Calculated properties

Mo₃B₂ (P4/mbm), carbon dopant on a boron site, substituted fraction x = 1/12 by r2SCAN → substitution energy E_sub 1.99 eV
HfTa₂Si₆ (C222) by WC → density of states within about 0.2 eV of the Fermi energy 0.211 states/eV per atom
ordered Zr₀.₅Ti₀.₅O₂ (C2/m), (100) slab, 6.1 Å thick by PBEsol → calculated direct gap E_g,dir 3.659 eV; vs experimental value: bulk Zr0.5Ti0.5O2 (alloy, Pbcn): band gap 3.65 eV (diffuse reflectance at room temperature)
Cd₃Zn₃S₄Se₂ (P3m1), neutral zinc vacancy defect (next to 1 S and 3 Se), 36-atom supercell by PBE (remark: doubtful: the moment doesn't fit the electron count, so bands are partly filled on this k-mesh) → cell spin magnetic moment 1.111 μ_B, largest on-site spin moment 0.167 μ_B
tin dioxide (Cmmm), bismuth dopant on a tin site (site 2 of 2), doped at 1 in 8, biaxially strained by +1% in the (110) plane by PBEsol → substitution energy E_sub 2.60 eV
SnGeBi4Se4Te4, neutral Se vacancy (site 1 of 4) in a sheet, 28-atom cell by PBEsol (remark: doubtful) → IP 4.89 eV
akimotoite (magnesium metasilicate) (R3̄), (112̄0) slab, 7.1 Å thick by LDA → IP 6.94 eV
PbSiGe₃C₅ (R3m) by r2SCAN+rVV10 → calculated energy band gap 0.70 eV
CrMoCN (P6̄m2), (112̄0) slab, 6.9 Å thick by r2SCAN (remark: doubtful) → density of states within about 0.2 eV of the Fermi energy 0.587 states/eV per atom
In₂Ga₂Se₃Te (P3m1), bismuth dopant on a tellurium site, substituted fraction x = 1/4 by PBE+D3(BJ) → lattice constant a 3.965 Å, lattice constant c 16.66 Å, ⟨d_NN⟩ (dopant site, 3-fold coordination) 2.743 Å, per-atom volume change ΔV/V_0 -0.508 %
NiCuAl, (110) film, approx. thickness 12 Å, Sn instead of the outermost Al by r2SCAN → density of states within about 0.2 eV of the Fermi energy 0.480 states/eV per atom
lanthanum oxyselenide (P3̄m1), neutral selenium vacancy defect, 30-atom supercell by PBEsol → calculated largest energy gap near the Fermi level 1.911 eV, calculated HOMO-LUMO energy gap ΔE_HL 0.036 eV
MgZn₂Si₃N₆ (P31m) by PET-OMAD-S (machine-learned potential) → enthalpy of formation -0.74 eV atom⁻¹
InGa₅P₃SbAs₂ (Pm) by GFN1-xTB (tight binding) → volume per atom 24.2 Å^3/atom
Bi5Si3 (Pm-3m) by MS2 → calculated energy band gap 0.00 eV
InGaAlSb₃ (P3m1), (112̄0) slab, 6.7 Å thick by PBE → IP 4.72 eV